Calculated properties

* AlCu, (11-20) film, approx. thickness 8 Å, Co instead of the outermost Al: PBEsol work function 4.73 eV
* orthorhombic tungsten telluride, sheet, 2-layer: PBE+D3(BJ) (remark: doubtful: the result may have an error that comes from the set-up or the analysis) work function 4.39 eV [expt.: WTe2 (Pmn21): work function 4.9 eV ((001) face, laser ARPES)]
* NiAs-type vanadium phosphide, (101̄0)-oriented surface, d_slab = 13.4 Å: rev-vdW-DF2 work function 5.03 eV
* LiCu₂Cd (P6₃/mmc, No. 194), (101̄0)-oriented surface, d_slab = 3.7 Å: PBE work function 4.31 eV
* β-FeB (Pnma), (001) surface, 4.0 Å film: PBE work function 4.72 eV [expt.: FeB (Pnma): work function 3.6 eV]
* NbW (Cmmm, No. 65), (100)-oriented surface, d_slab = 4.8 Å: PBE work function 3.73 eV
* FeRh, (110) film, about 10 Å thick, with Al for the outermost Fe: PBEsol work function 4.88 eV
* SnBi (I-4m2), (100) surface, 15.5 Å film: r2SCAN work function 4.17 eV
* orthorhombic NiGe (Pnma), (001) surface, 11.5 Å film: PBE work function 4.35 eV
* AgAuCuSn (P3m1, No. 156), (112̄0)-oriented surface, d_slab = 4.2 Å: PBE+D3 work function 4.37 eV
* AuIn₂ (P4/nmm, No. 129), (100)-oriented surface, d_slab = 3.5 Å: PBE work function 3.94 eV
* orthorhombic platinum silicide (Pnma, No. 62), (100)-oriented surface, d_slab = 8.4 Å: PBEsol work function 5.03 eV [expt.: PtSi (Pnma): work function 4.97 eV]
* Cu (Fm-3m), (001) surface, 3.6 Å film: r2SCAN work function 4.67 eV [expt.: work function 4.6 eV (single crystal, (001) face)]
* FeSi-type OsSi (P213), (001) surface, 11.9 Å film: PBE work function 4.89 eV
* AuPdZn₂ (Fm3̄m, No. 225), (110)-oriented surface, d_slab = 8.8 Å: PBEsol work function 4.87 eV
* SnSiO₄ (Pmn2₁, No. 31), (100)-oriented surface, d_slab = 4.5 Å: RPBE work function 6.64 eV
* RuFe₂ (Fmmm, No. 69), (100)-oriented surface, d_slab = 4.3 Å: PBEsol work function 3.67 eV
* HfSn₂STe₃Se₂, sheet: PBE (remark: doubtful) work function 5.10 eV
* CrPtSe₄, sheet: LDA work function 5.69 eV
* AgAl₅ (P2/m, No. 10), (001)-oriented surface, d_slab = 20.8 Å: r2SCAN work function 4.05 eV
* Te, (001) film, about 10 Å thick, with S for the outermost Te: PBE work function 6.28 eV
* KCu₃S₂ (C2/m, No. 12), (100)-oriented surface, d_slab = 6.6 Å: PBEsol work function 3.36 eV
* β-Sn (I41/amd), (100) surface, 11.9 Å film: PBE work function 4.05 eV [expt.: work function 4.4 eV ((100) face)]
* Cu3Au-type NaPb₃, (111)-oriented surface, d_slab = 11.2 Å: r2SCAN work function 3.42 eV
* NbFeSb (F-43m), (110) surface, 16.8 Å film: r2SCAN+rVV10 (remark: doubtful) work function 4.18 eV
* tetragonal tungsten disilicide (I4/mmm, No. 139), (001)-oriented surface, d_slab = 11.7 Å: LDA work function 4.70 eV [expt.: WSi2 (I4/mmm): work function 4.62 eV]
* HfPtGe₂ (Pmn2₁, No. 31), (100)-oriented surface, d_slab = 7.6 Å: optB86b-vdW work function 4.54 eV
* carbon (C) (Fmmm, No. 69), sheet, 3-layer: LAK work function 4.23 eV [expt.: C (graphene): work function 4.52 eV (monolayer, undoped transferred graphene film)]
* LaMnSi (P4/nmm), (100) surface, 8.0 Å film: PBE work function 2.92 eV [expt.: LaMnSi (P4/nmm): work function 3.2 eV]
* CoNiB₂ (Amm2, No. 38), (010)-oriented surface, d_slab = 8.6 Å: PBE work function 4.87 eV
* HfWO₄ (Pmmm, No. 47), (010)-oriented surface, d_slab = 17.1 Å: WC work function 3.35 eV
* ZrTiGe2Si2 (F222), (110) surface, 8.8 Å film: PBEsol work function 4.12 eV